Calculated properties

At the r²SCAN level, tetragonal AlIn2N4Y [I4/mmm] shows a theoretical min. direct gap of 1.158 eV. According to rigid-ion Morse (force field), SrZrO3 [Pnma] (+1% biaxial strain in the (100) plane) has a volume of 14.2 Å³ per atom. In experiments on unstrained SrZrO3 (Pnma), the volume is 13.79 Å³/atom (diffraction). According to r²SCAN, cubic Hf3Pt [Pm-3n] has a crystal density of 15.68 g/cm³, a mean distance to the closest neighbouring atom of 2.764 Å, a lattice constant a of 5.369 Å and an average nearest-neighbor distance at the 14-coordinate Hf site of 3.120 Å. At the optB88-vdW level, La3Te4 [I-43d] (-1% uniaxial strain along [110]) shows a density of electronic states g(E) within roughly 0.4 eV on either side of the Fermi level of 0.864 states/eV per atom. At the HSE level, rhombohedral Al3Pu [R-3m] (remark: not the ground state) shows a magnetization M of 1.29 μB/atom. At the GGA-PBEsol level, orthorhombic Au4Ni [Immm] (on the lattice of PdAu4) shows a density of electronic states g(E) within roughly 0.2 eV on either side of the Fermi level of 0.614 states/eV per atom. At the r2SCAN+D3(BJ) level, triclinic C4H12Br6O4Ta2 [P-1] (-4.5% biaxial strain in the (001) plane) shows a hole effective mass mh* harmonically averaged over directions of 2.683 m_0, a strain energy of 6.306 meV/atom and an average in-plane normal stress (+ tensile, − compressive) of -1.791 GPa. According to GGA-PBEsol, UB12 [Fm-3m] has a volume of 7.8 Å³ per atom. Experimentally, it has a volume of 8.01 Å³/atom (diffraction). According to SevenNet-l3i5 (machine-learned potential), tetragonal PTeU [P4/nmm] (remark: doubtful: it relaxed to a cell whose proportions differ from the given one's by over 8%) has a volume of 23.5 Å³ per atom. Experimentally, PTeU (I4/mmm) has a volume of 23.85 Å³/atom (diffraction). According to AM05, cubic Mn3Sn [Fm-3m] (remark: not the ground state; doubtful: it includes the strain energy of another functional's geometry) has a relative energy vs. the P63/mmc polymorph of 78.55 meV/atom. At the HSE level, trigonal BaFeO6Pt [P-31c] (spins ferromagnetic) shows a magnetization M of 0.22 μB/atom. At the SevenNet-l3i5+D3(BJ) (machine-learned potential) level, rhombohedral platinum disulphide [R-3m] (at 8 GPa) shows a volume of 18.9 Å³ per atom. Experiment gives PtS2 (P-3m1) at ambient pressure a volume of 18.26 Å³/atom (diffraction).